orthorhombic La2Pt2InSnGe2 (space group Pmmn) was studied in r2SCAN, where its total magnetic moment per atom equals 0.00 μB per atom.
Within DD-r²SCANH with spin-orbit coupling, tetragonal Ta9O21(AsO4) (space group I-4) is found to have a calculated bandgap energy of 5.18 eV.
Within r²SCAN+rVV10, the (110) surface of ZrAu2 (space group I4/mmm) is found to have a work function of 4.46 eV.
Mg-doped Al24Ga12N36 was studied in VASP (PBE+U), where its defect level above the VBM equals 0.5892 eV, its hole capture barrier equals 0.0104 eV, its log₁₀ of the hole capture constant cp equals -4.40 cm³/s and its deep-level transient spectroscopy (DLTS) peak temperature equals 233 K.
A (010)-oriented surface of orthorhombic cesium indium zirconium oxide (CsInZr2O6) (space group Immm) was studied in r²SCAN+rVV10, where its surface formation energy equals 0.43 J m-2.
Within r²SCAN+rVV10, trigonal KCaPO4 (space group P3m1) is found to have a density ρ of 3.02 g/cm^3, an energy relative to the most stable decomposition products of 69 meV atom⁻¹ and a cohesive energy (E_coh) of 5.45 eV/atom.
Within r2SCAN, Cs4CdO3 (space group C2/c) is found to have a total magnetic moment per atom of 0.00 μB per atom.
Within r2SCAN, Au2PbP2 (space group Cmcm) is found to have a formation enthalpy of -0.17 eV/atom.
orthorhombic lanthanum aluminum germanide (La2AlGe) (space group Amm2) was studied in PBE, where its maximum local magnetic moment equals 0.07 μ_B, its μ0M equals 0.04 T, its absolute value of the spin polarization at EF equals 17 % and its energy by which FM order is favored over the best competing order equals 1 meV per magnetic atom.
Within a hybrid's calculation of manganese's light (HSE06 ΔSCF on r²SCAN+U's structure, scaled to measurement), hexagonal rubidium magnesium chloride (space group P63/mmc) is found to have a luminescence energy of divalent manganese of 1.80 eV.
monoclinic sodium tin sulfide (Na2Sn2S3) (space group C2/c) was studied in r²SCAN+rVV10, where its atomic volume equals 25.4 Å³/atom.
Within r2SCAN, K2NiF4-type Cs2CdCl4 (space group I4/mmm) is found to have an optical dielectric constant calculated with r2SCAN of 2.78.
A (10-10)-oriented surface of hexagonal lanthanum lead selenide (La5Pb3Se) (space group P63/mcm) was studied in PBE, where its surface formation energy equals 0.79 J m-2.
Within VASP (LDA), −2%-strained Ge with one Sn atom knocked off its site is found to have a displacement threshold energy of 12.3 eV, a recombination barrier of 1.26 eV and a relaxation volume of the pair of -9.67 Å^3.
Within r2SCAN, orthorhombic aluminum antimonate (space group Cmmm) is found to have a total magnetic moment per atom of 0.00 μB per atom.
Within r2SCAN, tetragonal actinium magnesium silicide (AcMgSi) (space group I4/mmm) is found to have a formation enthalpy of -0.49 eV/atom.
(HF)3(HBr)(CH3SH) was studied in PySCF (PBE-D3), where its binding energy per molecule equals 32.0 kJ/mol, its non-pairwise share of the interaction equals 36.8 % and its minimum energy to detach one molecule from the cluster equals 39.3 kJ/mol.
orthorhombic intermetallic LaNiSn2 (space group Cmcm) was studied in r²SCAN, with faces that a learned potential relaxed and DFT didn't, where its 5 nm particle formation energy from slabs optimized with a machine learning potential rather than DFT equals -0.487 eV/atom.
Within r2SCAN, LiZnAlF6 (space group P-31c) is found to have a formation enthalpy of -3.30 eV/atom.
Within r2SCAN, orthorhombic magnesium beryllium oxide (MgBe2O3) (space group Cmc21) is found to have a density ρ of 3.06 g/cm^3, an energy relative to the most stable decomposition products of 56 meV atom⁻¹ and a cohesive energy (E_coh) of 5.89 eV/atom.
Within PBE, tetragonal intermetallic NiBe2 (space group I4/mmm) is found to have a total magnetic moment per atom of 0.00 μB per atom.
Within r²SCAN+rVV10, monoclinic Li11Ta3O12F2 (space group C2/m) is found to have a density ρ of 5.80 g/cm^3, an energy relative to the most stable decomposition products of 24 meV atom⁻¹ and a cohesive energy (E_coh) of 5.60 eV/atom.
delafossite CuTaN2 (space group R-3m) was studied in HSE06, where its calculated bandgap energy equals 1.53 eV. Experiment gives it an optical gap of 1.5 eV (powder, diffuse reflectance).
trigonal Zn3TeSe2 (space group P3m1) was studied in r²SCAN+rVV10, where its total magnetic moment per atom equals 0.00 μB per atom.